## Cd4SSeTe2 (P3m1), +1.5% biaxial strain in the (0001) plane, other dimensions held
DFT-PBE results
theoretical minimum direct energy gap: 0.167 eV

## Rb₂Pd₃Se₄ (Fddd, no. 70)
DFT-PBEsol results
theoretical minimum direct energy gap: 0.965 eV

## Li₂AgAlN₂ (Pmn2₁, no. 31)
DFT-PBE results
theoretical minimum direct energy gap: 0.438 eV

## Sn₃SiO₈ (R-3, no. 148), -1.5% biaxial strain in the (10-10) plane
HSE06@PBE results
theoretical minimum direct energy gap: 2.831 eV

## CaMn₂Sb₂ (P-3m1, no. 164)
DFT-r2SCAN results
theoretical minimum direct energy gap: 1.190 eV

## cubic ScPb₂TaO₆ (Fm-3m, no. 225)
TPSS results
theoretical minimum direct energy gap: 2.596 eV

## HgGa₂Te₄ (I-4, no. 82)
HSE06@PBE results
theoretical minimum direct energy gap: 1.270 eV

## GaB₃N₂P₂ (Pmm2, no. 25), at 2 GPa
rVV10 results
theoretical minimum direct energy gap: 1.226 eV

## LiBr (P6₃/mmc, no. 194)
PBE0 results
theoretical minimum direct energy gap: 6.747 eV
experiment: LiBr (Fm-3m): band gap = 7.6 eV

## LiCuS (F-43m, no. 216), at 8 GPa
DFT-HSE06 results
theoretical minimum direct energy gap: 2.723 eV

## RbAlH4 (I-4m2)
B3LYP results
theoretical minimum direct energy gap: 5.866 eV

## wurtzite MgTe (P63mc), -3.6% biaxial strain in the (0001) plane, other dimensions held
GW (G0W0 from PBEsol) results
theoretical minimum direct energy gap: 3.942 eV
experiment: unstrained MgTe (β, wurtzite, P63mc): band gap = 3.49 eV (direct)

## orthorhombic InS, +4.5% shear strain between [100] and [001]
GW (G0W0 from PBE) results
theoretical minimum direct energy gap: 2.194 eV
experiment: unstrained InS (orthorhombic, Pnnm): smallest direct gap = 2.58 eV (single crystal, 10 K, optical absorption)

## GaB₂N₂P (Cm, no. 8)
mBJ results
theoretical minimum direct energy gap: 2.643 eV

## GeSi₁₅ (Amm2, no. 38)
DFT-PBEsol results
theoretical minimum direct energy gap: 0.561 eV

## NaNbO₃ (Amm2, no. 38)
PBE0@PBE results
theoretical minimum direct energy gap: 5.499 eV
experiment: NaNbO3 (Pbcm): smallest direct gap = 4.45 eV (295 K, spectroscopic ellipsometry)

## CdHgS₂ (R3m, no. 160)
DFT-HSE06 results
theoretical minimum direct energy gap: 1.174 eV

## CdZnSSe (Pmm2), at 1 GPa
HSE06@PBE results
theoretical minimum direct energy gap: 1.983 eV
experiment: Cd0.5Zn0.5S0.5Se0.5 (wurtzite, P63mc): band gap = 2.45 eV (film, 300 K, optical transmission)

## La₂ScAlO₆ (I4/m, no. 87), +1.6% biaxial strain in the (001) plane, other dimensions held
DFT-PBE results
theoretical minimum direct energy gap: 3.634 eV

## Ga₄PAs₃ (P3m1, no. 156)
DFT (LDA) results
theoretical minimum direct energy gap: 0.213 eV
experiment: Ga4PAs3 (alloy, F-43m): band gap = 1.72 eV (film, photoluminescence)

## Rb₃Na₂Br₅ (I4/mmm, no. 139)
PBE0 results
theoretical minimum direct energy gap: 5.671 eV

## B1 PbS
GW (G0W0 from PBEsol) results
theoretical minimum direct energy gap: 0.617 eV
experiment: smallest direct gap = 0.41 eV (rocksalt, 300 K, direct)

## W₂MoS₆, sheet, +2.4% uniaxial strain in its plane, at right angles to a shortest lattice vector
DFT-PBE results
theoretical minimum direct energy gap: 1.753 eV

## Na₃AlCSe (Ima2, no. 46), +1% biaxial strain in the (001) plane
HSE06@PBE results
theoretical minimum direct energy gap: 1.645 eV